Simulation summary

In the lab, LiMnO2 (Pmmn) shows an ordered moment of 3.69 μB (for Mn, 11 K, neutron powder diffraction). r2SCAN+U gives monoclinic LiMnO2 [C2/m] a maximum atomic magnetic moment μ_max of 3.30 μ_B, a net magnetization of 0.00 T and an energy of the lowest non-ferromagnetic order relative to the ferromagnetic state of -58 meV per magnetic atom.
HSE06 gives monoclinic MoTlCl6 [Cm] a maximum atomic magnetic moment μ_max of 0.67 μ_B, a net magnetization of 0.00 T and an energy of the lowest non-ferromagnetic order relative to the ferromagnetic state of -24 meV per magnetic atom.